Computed values

| formula | symmetry | case | method | remark | result | experimental value |
|---|---|---|---|---|---|---|
| Mn2Co4SnSb | R-3m | - | PBE | - | largest atomic spin magnetic moment 3.187 μ_B | - |
| MnAlF5 | Cmcm | spins alternating (001) planes | PBEsol | - | magnetization M 0.00 μB/atom | - |
| gallium selenide | - | two-dimensional structure, +1.5% uniaxial strain along a shortest lattice vector, other dimensions held | PBEsol | - | E_vac − E_VBM 5.84 eV | - |
| K3Na3Cu6As4 | Cm | -0.75% biaxial strain in the (001) plane | PBEsol | - | maximum first-shell Na–neighbour separation r_max 3.865 angstrom; lattice strain Δd/d_0 of the (001) planes 0.891 % | - |
| orthorhombic tridymite (SiO2) | C2221 | +1% biaxial strain in the (001) plane | PBE+D3(BJ) | - | calculated E_g^dir 5.906 eV | unstrained SiO2 (P42/mnm): optical gap = 8.75 eV (single crystal, 290 K, optical absorption threshold) |
| Cd2SSe | R-3m | - | PET-MAD-S 1.6 (machine-learned potential) | without LO-TO splitting | highest phonon wavenumber at q = 0 (without LO–TO splitting) 227 cm-1 | - |
| Zr2Ta3C5 | C2/m | +2.25% biaxial strain in the (001) plane, other dimensions held | PBEsol | - | calculated E_g 0.00 eV | - |
| TiNbCN | Cm | +1.5% biaxial strain in the (001) plane, other dimensions held | r2SCAN | - | near-Fermi-level density of states (DOS, window half-width ≈ 0.4 eV) 0.345 states/eV per atom; ΔE vs. the undeformed cell 9.430 meV per atom; mean in-plane normal stress in the tension-positive convention 9.653 GPa | - |
| Cr3Se4 | C2/m | - | PBE | - | near-Fermi-level density of states (DOS, window half-width ≈ 0.2 eV) 0.300 states/eV per atom; spin polarization near E_F 99.85 %; largest atomic spin magnetic moment 3.903 μ_B | ordered moment = 4 μB (for Cr, 4.2 K, Cr I site) |
| Au2AgIn | Pmm2 | +1.2% shear strain between [001] and [100] | PET-OMat-S (machine-learned potential) | - | ΔE vs. the undeformed cell 0.237 meV per atom; shear stress σ_s 0.326 GPa | - |
| indium monosulfide | P63/mmc | on the lattice of InSe | PET-OMat-S+D3(BJ) (machine-learned potential) | - | lowest zone-center optical phonon frequency (negative if imaginary) 15.33 cm-1 | - |
| C54 titanium disilicide | - | - | optB88-vdW | - | near-Fermi-level density of states (DOS, window half-width ≈ 0.2 eV) 0.376 states/eV per atom | - |
| Hf4PtS2Se8 | P3m1 | - | HSE03 | - | calculated E_g 0.72 eV | - |
| Pt3PdGeSi3 | Pm | - | r2SCAN | - | unit-cell parameter a 5.651 angstrom; unit-cell edge length b 3.598 angstrom; unit-cell parameter c 6.046 angstrom; volumetric mass density 11.46 g cm⁻³; mean nearest-neighbour (NN) spacing 2.429 angstrom; β (conventional cell) 90.38 degrees | - |
| Ga3Sb2As | P3m1 | +1.5% biaxial strain in the (0001) plane | PBEsol | - | V/N 27.3 Å³/atom | - |
| LaAgO2 | P63/mmc | at 10 GPa | PBE | - | low-frequency dielectric constant 10.5 | - |
| BST50 | Amm2 | at 8 GPa | PBEsol | - | calculated E_g 1.87 eV | Ba0.5Sr0.5TiO3 (alloy, Pm-3m): optical gap = 3.2 eV (film, spin-coated at 8000 rpm on Si(100), annealed 850 C, reflectance Tauc plot) |
| MgPbS2 | P4/mmm | - | PBE | doubtful: it includes the strain energy of another functional's geometry | enthalpy of formation -0.82 eV atom⁻¹ | - |
| In2GaAlN4 | P3m1 | P3m1 order with 30% unlike pairs | GFN1-xTB (tight binding) | - | V/N 14.9 Å³/atom | - |
| W3S4Se2 | - | two-dimensional structure, -1.5% uniaxial strain along a shortest lattice vector | PBEsol | - | calculated E_g^dir 1.950 eV | - |
| FeCo3 | P4/mmm | +2% biaxial strain in the (001) plane | MEAM (force field) | - | V/N 11.4 Å³/atom | - |
| Cd2TiSiO6 | Fm-3m | - | r2SCAN+D3(BJ) | without LO-TO splitting | highest phonon wavenumber at q = 0 (without LO–TO splitting) 930 cm-1 | - |
| α-silicon nitride | - | - | HSE06@PBE | - | calculated E_g^dir 6.166 eV | optical gap = 5.6 eV (powder, diffuse reflectance edge) |
| Sc2PBr | P4/mmm | at 4 GPa | PBEsol | without LO-TO splitting | highest phonon wavenumber at q = 0 (without LO–TO splitting) 237 cm-1 | - |